* C3 N3 Nb1 V5 in P3m1: DFT-PBE V/N 9.3 Å³ per atom
* Ga3As2Sb in Imm2: rev-vdW-DF2 V/N 25.9 Å³ per atom
* Al4 N3 P1 in P-43m: MACE-MPA-0 (machine-learned potential) V/N 12.6 Å³ per atom
* Al8 Y1 Zn4 in I4/mmm: DFT-PBE V/N 17.1 Å³ per atom
* carborundum in Imm2: PET-OMat-S (machine-learned potential) V/N 10.7 Å³ per atom; vs observed: SiC (R3m): volume 10.36 Å³/atom (diffraction)
* CdZnS2 in P3m1: DFT-PBE V/N 23.0 Å³ per atom
* Hf1 Mo1 Pt8 in P-1: PET-MAD-S 1.6 (machine-learned potential) V/N 15.7 Å³ per atom
* Br2 Ca1 I1 Rb1 in Pmma: r2SCAN+D4 V/N 39.4 Å³ per atom
* sodium tetrathiotantalate in P-43m: SevenNet-l3i5 (machine-learned potential) V/N 41.2 Å³ per atom
* ScGa2AlN4 in Cmmm: DFT-PBEsol V/N 9.6 Å³ per atom
* Hf1 Pt1 Si1 in F-43m: DFT-PBEsol V/N 18.3 Å³ per atom; vs observed: Hf1 Pt1 Si1 (Pnma): volume 15.91 Å³/atom (diffraction)
* Hf1 Mn1 Si1 in Cmcm: MACE-MPA-0 (machine-learned potential) V/N 15.1 Å³ per atom
* Ga1 N2 Y1 in P4/mmm: DFT-r2SCAN V/N 12.6 Å³ per atom
* Li2 Na4 Ni1 O4 in P2_1/m: PBE+U V/N 12.1 Å³ per atom
* trilithium phosphide in Fm-3m: DFT-PBE V/N 13.0 Å³ per atom; vs observed: Li3P (P63/mmc): volume 14.63 Å³/atom (167 K, diffraction)
* Cd1 Cl1 P1 Sr1 in Pmm2: PET-OMat-S (machine-learned potential) V/N 27.2 Å³ per atom
* Ni1 Re2 Sn1 in Ama2: PET-OMat-S (machine-learned potential) V/N 15.5 Å³ per atom
* Ba1 Cu1 O3 Sr1 in Imm2: DFT-PBEsol V/N 15.7 Å³ per atom
* Ca1 Lu1 Sc1 Se2 Te2 in P2/m: PET-OMat-S (machine-learned potential) V/N 29.7 Å³ per atom
* ordered GaP0.4As0.6 in R3m: RPBE V/N 23.8 Å³ per atom
* α-vanadia in Pmmn, at 5 GPa: DFT-PBE V/N 12.2 Å³ per atom; vs observed: V2O5 (Pmmn) at ambient pressure: volume 12.65 Å³/atom (diffraction)
* S1 Se5 in P1, uniaxial [001] strain of -1%: r2SCAN+D3(BJ) V/N 26.7 Å³ per atom
* ordered Ti0.5Zr0.5O2 in Cmmm: DFT (LDA) V/N 11.2 Å³ per atom
* KAs2 in Fd-3m: DFT-PBEsol V/N 23.3 Å³ per atom
* magnesium aluminium oxide in R3m, (0001) biaxial strain, ε = -1%: DFT-PBE V/N 9.5 Å³ per atom; vs observed: unstrained MgAl2O4 (Fd-3m): volume 9.45 Å³/atom (diffraction)
* S1 Se1 Sn1 Zn1 in Amm2, at 6 GPa: vdW-DF V/N 22.3 Å³ per atom
* ordered YIn0.5Ga0.5O3 in P-6m2, at 1.5 GPa: PET-OMAD-S (machine-learned potential) V/N 13.1 Å³ per atom
* ordered Ba0.5Sr0.5TiO3 in Pm, (100) biaxial strain, ε = +2.4%: rigid-ion Morse (force field) (remark: doubtful) V/N 12.7 Å³ per atom
* Br2 N2 Sr2 Ti1 in I4/mmm, at 10 GPa: DFT-PBE V/N 17.8 Å³ per atom
* Mg1 S3 Zn2 in P3m1: DFT-PBEsol V/N 20.3 Å³ per atom
* HgI in F-43m: r2SCAN+D3(BJ) V/N 46.0 Å³ per atom; vs observed: HgI (I4/mmm): volume 34.92 Å³/atom (150 K, diffraction)
* Au1 Nb1 in P4/mmm: DFT-PBE V/N 18.1 Å³ per atom